CsNaPH (#156) by PBEsol → theoretical band gap 1.21 eV
Cd2Zn2SSe3 (#156) by mTASK → theoretical band gap 2.56 eV
PbRuTeO6 (#149) by HSE06 → theoretical band gap 1.75 eV
KLaSe2 (#166) by PBE0@PBE → theoretical band gap 3.75 eV
delafossite silver gallate (#166), +1.5% [11-20]/[0001] shear strain by HSE06 → theoretical band gap 2.02 eV [experiment: unstrained AgGaO2 (R-3m): optical gap 2.38 eV (optical onset)]
InPO2S2 (#1), same cell size and shape as GaPO2S2 by HSE06 → theoretical band gap 3.63 eV
Rh4Co (#12) by HSE06 → theoretical band gap 0.00 eV
Mg3SnS2Te2 (#156), pressure: 6 GPa by LC-ωPBE+SOC → theoretical band gap 4.79 eV
4H-carborundum (#186), uniaxial strain ε = +2.4% along [11-20] by MN15-L → theoretical band gap 2.36 eV [experiment: unstrained SiC (4H, P63mc): band gap 3.26 eV (300 K)]
CuNb2Sb3 (#115), uniaxial strain ε = +1.5% along [001] by HSE06 → theoretical band gap 0.00 eV
BaSrMnWO6 (#216) by HSE06 → theoretical band gap 2.36 eV
MgCoO2 (#123) by PBEsol+DMFT (remark: not the ground state) → theoretical band gap 4.05 eV
BaMgTiSe4 (#125) by RS-DDH → theoretical band gap 3.35 eV
InGa3P3As (Amm2), +1% uniaxial strain along [001], other dimensions held by r2SCAN → theoretical band gap 1.24 eV
BeCd2ZnTe4 (#160), +2% equibiaxial strain in (0001) by LDA → theoretical band gap 0.78 eV
Mg3Ru2Ag (#123) by HSE06 → theoretical band gap 0.00 eV
Ta2Ti2GeSi (P4mm) by HSEsol → theoretical band gap 0.00 eV
CaIrSn (#129), +1.5% equibiaxial strain in (001) by LDA → theoretical band gap 0.00 eV
LiIrS2 (P3m1) by GW (G₀W₀@r2SCAN) → theoretical band gap 2.13 eV
Hf2ZrMoSi2 (#42) by TM → theoretical band gap 0.00 eV
TiMoSi2C4 (#156), pressure: 8 GPa by optB88-vdW → theoretical band gap 0.00 eV
Cd2SnSe2Te (#12) by HSE12s → theoretical band gap 0.00 eV
BaTa2As2O11 (#166), +2.4% equibiaxial strain in (11-20) by CAM-B3LYP → theoretical band gap 7.49 eV
TiNbRu3Ag (#38) by HISS → theoretical band gap 0.00 eV
FePdP (#129) by rev-vdW-DF2 → theoretical band gap 0.00 eV
RbBiSeTe (#160), same cell size and shape as RbBiSTe by HSE06 → theoretical band gap 1.81 eV
La2AgZn3 (#187) by HISS+SOC (remark: doubtful: it relaxed to a cell whose proportions differ from the given one's by over 8%) → theoretical band gap 0.00 eV
zinc monosulfide (#156), +0.8% equibiaxial strain in (0001) by HSE06 → theoretical band gap 3.36 eV [experiment: unstrained ZnS (phase not stated): band gap 3.7 eV (0 K)]
SiGe (#146), pressure: 5 GPa by r2SCAN → theoretical band gap 0.00 eV [experiment: Si0.5Ge0.5 (alloy, amorphous): optical gap 1.45 eV (film, hydrogenated a-Si,Ge:H, about 50 at.% Ge, glow discharge, Tauc plot)]
Ca2Mg3Au (R-3m) by HSE06 → theoretical band gap 0.00 eV
Li2AgInCl6 (R3) by r2SCAN → theoretical band gap 2.75 eV
CaMnF6 (R-3), -3% uniaxial strain along [0001] by HSE06 → theoretical band gap 5.64 eV